First-principles data

We ran PET-MAD-S 1.6+D3(BJ) (machine-learned potential) on PS in C2/c, No. 15 (P = 3 GPa) and found that its lowest optical phonon at the zone centre (negative if imaginary) is 10.84 cm⁻¹.

We ran PET-OMat-S (machine-learned potential) on BeCdSnSiP4 in I-4 and found that its elastic Debye temperature is 392.3 K.

We ran HSE06 on LaNiO$_2$ in P4/mmm, No. 123 (ε$_{biax}$ = -1% in the (100) plane) (remark: doubtful) and found that its volume is 13.0 Å³/atom.

When TaP in I41md (-3.6% uniaxial strain along [001]) is calculated with optB88-vdW, the lowest optical phonon at the zone centre (negative if imaginary) is 139.5 cm⁻¹.

When ordered Sn$_{0.4}$Si$_{0.2}$Ge$_{0.4}$ in R3m, No. 160 is calculated with r2SCAN+SOC, the formation energy is 0.08 eV/atom.

We ran EAM (force field) on WPt$_5$ in P$\bar{6}$2m, No. 189 and found that its lowest optical phonon at the zone centre (negative if imaginary) is 51.76 cm⁻¹.

We ran MS-B86bl on Sr$_2$PbO$_4$ in P2$_1$/m, No. 11 and found that its volume is 19.7 Å³/atom. Measurements on Sr2PbO4 (Pbam) find a volume of 15.47 Å³/atom (diffraction).

When HfSnSe$_2$Te$_2$ in P$\bar{3}$m1, No. 164 is calculated with r2SCAN+D3(BJ), the lowest optical phonon at the zone centre (negative if imaginary) is 21.64 cm⁻¹.

When Rb$_2$HfBr$_4$I$_2$ in C2/m, No. 12 is calculated with r2SCAN, the lowest optical phonon at the zone centre (negative if imaginary) is 16.42 cm⁻¹, the mean electronic relative permittivity is 3.311 and the long-wavelength refractive index (mean over directions) is 1.820.

We ran r2SCAN on BaHfV2O8 in P-3m1 (+2% biaxial strain in the (10-10) plane) and found that its energy relative to the unstrained cell is 4.149 meV/atom and its mean in-plane stress, positive in tension is 1.933 GPa.

We ran LDA on MnTe2 in P63/mmc (remark: not the ground state; doubtful: it includes the strain energy of another functional's geometry) and found that its formation energy is 0.07 eV/atom. Experimentally, MnTe2 (Pa-3) has a formation enthalpy of -125.6 kJ/mol.

We ran LDA on Lu$_2$RuNi$_3$ in R$\bar{3}$m, No. 166 (remark: doubtful: it includes the strain energy of another functional's geometry) and found that its formation energy is -0.44 eV/atom.